Calculated properties

HSE06 run on In2TaAsO8 (Cmmm, #65) finished: computed E_g (direct) = 2.865 eV, hole effective mass (harmonic mean over directions) = 1.861 m0, G_VRH = 93.33 GPa, Young's modulus E in the Hill approximation = 242.4 GPa, Poisson's ratio (Voigt–Reuss–Hill average) = 0.299, aggregate compressional wave velocity V_P = 6.664 km/s
B1WC run on Bi3SbS4Br4 (P1, #1), -1.2% (100) biaxial strain finished: computed E_g (direct) = 2.448 eV
HSE06 run on TaNO (C2/m), -2.4% biaxial strain in the (001) plane finished: computed E_g (direct) = 3.668 eV; vs measured: unstrained TaNO (C2/m): smallest direct gap = 2.59 eV (powder, optical)
PBEsol run on SrBi2Sc2O7 (R32) finished: computed E_g (direct) = 3.599 eV